Calculated properties

Measurements on CuSbS2 (orthorhombic chalcostibite, Pnma) find a = 6.021, b = 3.802, c = 14.501 Å (powder XRD, on the paper's own axes). Measurements on unstrained CuSbS2 (chalcostibite, Pnma) find a density of 4.959 g/cm³ (natural mineral, specific gravity).
Q: What does r²SCAN give for chalcostibite copper antimony disulfide (under uniaxial strain of -1% in the [001] direction)?
A: The lattice constant a is 6.092 angstrom, the length of lattice vector b is 3.804 angstrom, the c-axis lattice parameter is 14.41 angstrom, the density is 4.960 g cm⁻³, the average nearest-neighbor distance is 2.328 angstrom and the smallest first-neighbour distance of antimony is 2.442 angstrom.

Q: What does r²SCAN give for BaRh3B2 (space group P6/mmm) (biaxially strained by +2% in the (0001) plane)?
A: The lattice constant a is 5.857 angstrom, the c-axis lattice parameter is 2.931 angstrom, the density is 8.918 g cm⁻³, the average nearest-neighbor distance is 2.353 angstrom, the smallest first-neighbour distance of rhodium is 2.238 angstrom and the maximum distance from Rh to its first-shell neighbors is 2.238 angstrom.

In the lab, CuPd (Pm-3m) shows a = 2.995 Å (CsCl type (B2)).
Q: What does r²SCAN give for B2 CuPd (space group Pm-3m)?
A: The lattice constant a is 2.983 angstrom, the density is 10.63 g cm⁻³, the average nearest-neighbor distance is 2.584 angstrom and the avg. distance from Pd to its 8 NNs is 2.584 angstrom.

Q: What does r²SCAN give for SrNiSi (space group P4/nmm) (biaxially strained by +0.5% in the (001) plane)?
A: The lattice constant a is 4.004 angstrom, the c-axis lattice parameter is 8.855 angstrom, the density is 4.081 g cm⁻³, the average nearest-neighbor distance is 2.593 angstrom, the smallest first-neighbour distance of strontium is 3.217 angstrom and the maximum distance from Sr to its first-shell neighbors is 3.300 angstrom.

Task: estimate the r²SCAN result for Ca2InSbO6 (space group C2/m) (biaxially strained by -0.8% in the (100) plane).
Answer: lattice constant a 9.696 angstrom, length of lattice vector b 5.604 angstrom, c-axis lattice parameter 5.577 angstrom, density 5.474 g cm⁻³, average nearest-neighbor distance 2.055 angstrom and smallest first-neighbour distance of oxygen 1.969 angstrom

Task: estimate the r²SCAN result for Zr5VAu2 (space group P-4m2) (remark: not the ground state).
Answer: lattice constant a 5.411 angstrom, c-axis lattice parameter 5.482 angstrom, density 9.320 g cm⁻³ and average nearest-neighbor distance 2.779 angstrom

As measured, unstrained AlCu (η, C2/m) has a density of 5.31 g/cm³.
Task: estimate the r²SCAN result for AlCu (space group P6/mmm) (under uniaxial strain of -1.2% in the [1-100] direction).
Answer: lattice constant a 4.956 angstrom, density 5.069 g cm⁻³, average nearest-neighbor distance 2.493 angstrom, smallest first-neighbour distance of aluminum 2.478 angstrom, maximum distance from Al to its first-shell neighbors 2.523 angstrom and mean strain normal to the load axis 0.403 %

In the lab, N2S3O2 (C2/c) shows a = 16.329, b = 4.518 Å (X-ray structure determination, on the paper's own axes).
Task: estimate the r2SCAN+D3(BJ) result for N2S3O2 (space group C2/c) (at 2 GPa).
Answer: lattice constant a 15.91 angstrom, length of lattice vector b 4.373 angstrom, c-axis lattice parameter 6.132 angstrom, density 2.453 g cm⁻³, average nearest-neighbor distance 1.513 angstrom and smallest first-neighbour distance of sulfur 1.470 angstrom

Q: What does HSE give for AlBAs2 (space group P-4m2) (biaxially strained by -1.5% in the (001) plane)?
A: The lattice constant a is 3.598 angstrom, the c-axis lattice parameter is 10.87 angstrom, the density is 4.430 g cm⁻³, the average nearest-neighbor distance is 2.225 angstrom, the smallest first-neighbour distance of boron is 2.135 angstrom and the maximum distance from B to its first-shell neighbors is 2.137 angstrom.

Q: What does r²SCAN give for BaSrHf2O6 (space group R3) (at 2.5 GPa)?
A: The lattice constant a is 5.659 angstrom, the c-axis lattice parameter is 16.34 angstrom, the density is 7.452 g cm⁻³, the average nearest-neighbor distance is 2.141 angstrom, the smallest first-neighbour distance of oxygen is 2.040 angstrom and the maximum distance from O to its first-shell neighbors is 2.147 angstrom.

In the lab, Bi (R-3m) shows a = 4.55, c = 11.85 Å (R-3m) and a density of 9.8 g/cm³ (A7, 293 K).
Task: estimate the r²SCAN result for rhombohedral bismuth (space group R-3m).
Answer: lattice constant a 4.535 angstrom, c-axis lattice parameter 12.37 angstrom, density 9.456 g cm⁻³, average nearest-neighbor distance 3.072 angstrom, smallest first-neighbour distance of bismuth 3.072 angstrom and maximum distance from Bi to its first-shell neighbors 3.631 angstrom

Q: What does r²SCAN give for Pb6S3Se2Te (space group C2/m)?
A: The lattice constant a is 18.92 angstrom, the length of lattice vector b is 4.340 angstrom, the c-axis lattice parameter is 8.681 angstrom, the density is 7.781 g cm⁻³, the average nearest-neighbor distance is 3.010 angstrom and the β (conventional cell) is 103.3 deg.

Q: What does r²SCAN give for Ga3NAs2 (space group I-4m2) (biaxially strained by +1.5% in the (001) plane)?
A: The lattice constant a is 3.810 angstrom, the c-axis lattice parameter is 15.45 angstrom, the density is 5.522 g cm⁻³, the average nearest-neighbor distance is 2.261 angstrom, the smallest first-neighbour distance of gallium is 2.122 angstrom and the lattice strain perpendicular to the (001) planes is -1.430 %.

Q: What does r²SCAN give for Ga2AsSb (space group P-4m2)?
A: The lattice constant a is 4.179 angstrom, the c-axis lattice parameter is 11.78 angstrom, the density is 5.426 g cm⁻³, the average nearest-neighbor distance is 2.542 angstrom, the smallest first-neighbour distance of gallium is 2.496 angstrom and the maximum distance from Ga to its first-shell neighbors is 2.619 angstrom.

Task: estimate the r²SCAN result for Ge5Si (space group P3m1) (+0.8% uniaxial strain along [0001]).
Answer: lattice constant a 3.977 angstrom, c-axis lattice parameter 9.822 angstrom, density 4.829 g cm⁻³, average nearest-neighbor distance 2.431 angstrom, smallest first-neighbour distance of germanium 2.411 angstrom and maximum distance from Ge to its first-shell neighbors 2.473 angstrom

In the lab, CClN (Pmmn) shows a = 3.977, b = 5.684, c = 5.74 Å (diffraction, on the paper's own axes).
Q: What does HSE06+D3 give for CClN (space group Pmmn) (under 3 GPa)?
A: The lattice constant a is 3.538 angstrom, the length of lattice vector b is 5.224 angstrom, the c-axis lattice parameter is 5.503 angstrom, the density is 2.007 g cm⁻³, the average nearest-neighbor distance is 1.303 angstrom and the smallest first-neighbour distance of carbon is 1.156 angstrom.

Task: estimate the r²SCAN result for K2HfH6 (space group P-62m).
Answer: lattice constant a 6.317 angstrom, c-axis lattice parameter 3.257 angstrom, density 3.875 g cm⁻³ and average nearest-neighbor distance 2.137 angstrom

Task: estimate the r²SCAN result for CuInSiSe4 (space group I-4).
Answer: lattice constant a 5.834 angstrom, c-axis lattice parameter 10.36 angstrom, density 4.917 g cm⁻³ and average nearest-neighbor distance 2.356 angstrom

Q: What does r²SCAN give for Mg4RhAg (space group P4/mmm) (under 1.5 GPa)?
A: The lattice constant a is 3.247 angstrom, the c-axis lattice parameter is 10.00 angstrom, the density is 4.849 g cm⁻³, the average nearest-neighbor distance is 2.747 angstrom, the smallest first-neighbour distance of rhodium is 2.681 angstrom and the maximum distance from Rh to its first-shell neighbors is 2.681 angstrom.

As measured, unstrained TiCo3 (cubic, Pm-3m) has a = 3.613 Å.
Q: What does r²SCAN give for L12 TiCo3 (space group Pm-3m) (-2.4% biaxial strain in the (111) plane) (remark: doubtful)?
A: The lattice constant a is 3.546 angstrom, the density is 8.378 g cm⁻³, the average nearest-neighbor distance is 2.475 angstrom, the smallest first-neighbour distance of titanium is 2.475 angstrom, the maximum distance from Ti to its first-shell neighbors is 2.539 angstrom and the lattice strain perpendicular to the (111) planes is 1.363 %.

Q: What does r²SCAN give for InGa2AsSb2 (space group P3m1)?
A: The lattice constant a is 4.333 angstrom, the c-axis lattice parameter is 10.67 angstrom, the density is 5.482 g cm⁻³ and the average nearest-neighbor distance is 2.628 angstrom.

Task: estimate the r²SCAN result for Ta5Rh (space group P4/mmm).
Answer: lattice constant a 3.258 angstrom, c-axis lattice parameter 9.755 angstrom, density 16.16 g cm⁻³, average nearest-neighbor distance 2.810 angstrom, smallest first-neighbour distance of tantalum 2.785 angstrom and maximum distance from Ta to its first-shell neighbors 3.322 angstrom

Task: estimate the HSE result for potassium calcium bromide (space group Cmcm) (biaxially strained by -1.5% in the (001) plane).
Answer: lattice constant a 4.224 angstrom, length of lattice vector b 14.13 angstrom, c-axis lattice parameter 10.89 angstrom, density 3.260 g cm⁻³, average nearest-neighbor distance 2.975 angstrom and smallest first-neighbour distance of calcium 2.894 angstrom

Q: What does r²SCAN give for In4Ga2P5As (space group P3m1)?
A: The lattice constant a is 4.092 angstrom, the c-axis lattice parameter is 20.15 angstrom, the density is 4.709 g cm⁻³ and the average nearest-neighbor distance is 2.477 angstrom.